Simulation summary

Measurements on unstrained Rb2TeO3 (C2/m) find a volume of 22.73 Å³/atom (diffraction). When trigonal rubidium tellurite (P321, No. 150) (-1.5% (0001) biaxial strain) is calculated with PET-OMAD-S (machine-learned potential), the volume is 22.6 Å³/atom. As measured, Fe3Ga (Fm-3m) at ambient pressure has an ordered moment of 2.5 μB (for Fe). We ran GGA-PBEsol on D03 Fe3Ga (Fm-3m, No. 225) (P = 2 GPa) and found that its N(E) within ~0.2 eV of E_F is 0.827 states/eV per atom, its average Fermi velocity is 2.560 10⁵ m/s, its degree of spin polarisation around E_F is -37.78 % and its largest single-site spin moment (m_max) is 2.372 Bohr magnetons. When LaCuO3 (R-3c) (+1.2% uniaxial strain along [11-20]) is calculated with r2SCAN meta-GGA, the softest optical mode frequency at q = 0 (negative if unstable) is 69.82 cm⁻¹. When hexagonal Ti3IrGa5 (P-62m, No. 189) is calculated with PET-OMat-S (machine-learned potential) (remark: without LO-TO splitting), the highest Γ-point phonon frequency is 247 cm⁻¹.